trigonal ScInGaN3 (space group No. 156), neutral Vac_N defect (next to 3 In and 3 Sc), 24-atom cell
functional: PBEsol
remark: doubtful: the moment doesn't fit the electron count, so bands are partly filled on this k-mesh
net spin moment of the cell: 0.715 μB
largest spin moment on one atom: 0.088 μB

orthorhombic platinum monosilicide(001) surface (space group No. 62), 9.0 Å film
functional: PW91
surface energy: 1.5 J/m2

CaGaSi3 (space group Fmm2)
functional: PBE
density of states within about 0.4 eV of the Fermi level: 0.318 states/eV per atom

orthorhombic NaGe3P3 (space group No. 26)
functional: PBE
calculated widest gap near the Fermi level: 1.116 eV
calculated gap between filled and empty levels: 1.116 eV
measured: optical gap = 2.06 eV (at an unstated temperature, by diffuse reflectance)

monoclinic lutetium disilicate (space group No. 12)
functional: PBEsol
volume: 13 Å³/atom
measured: volume = 12.51 Å³/atom (293 K, diffraction)

CsCl-type CoFe(110) surface, 11.9 Å film
functional: LDA
density of states within about 0.2 eV of the Fermi level: 0.739 states/eV per atom
spin polarisation near the Fermi level: -55.23 %
largest spin moment on one atom: 2.828 μB

rhombohedral InGaS3(11-20) surface (space group No. 161), 9.7 Å film
functional: PBE
ionization energy: 6.5 eV

orthorhombic ordered Zr1.5Ti0.5N (space group No. 38), neutral Vac_Zr defect (site 1 of 2), 24-atom cell
functional: RPBE
density of states within about 0.4 eV of the Fermi level: 0.636 states/eV per atom

1T-TiTe2 (space group P-3m1), sheet, 1 layer
functional: LDA
work function: 5.0 eV
measured: TiTe2 (1T-CdI2 type, P-3m1): work function = 5.5 eV ((001) face, very-low-energy electron diffraction)

orthorhombic ordered W0.5Mo0.5N(100) surface (space group No. 44), 5.7 Å film
functional: LDA
remark: doubtful
density of states within about 0.2 eV of the Fermi level: 0.399 states/eV per atom

orthorhombic ordered Sn0.25Si0.75(001) surface (space group No. 63), 6.0 Å film, hydrogen-capped
functional: r²SCAN
electron affinity: 3.3 eV

monoclinic Ag2P2Te5S (space group No. 5)
functional: PET-OMat-S (machine-learned potential)
remark: doubtful: it relaxed to a cell whose proportions differ from the given one's by over 8%
transverse speed of sound in a polycrystal: 1.044 km/s
elastic Debye temperature: 114.2 K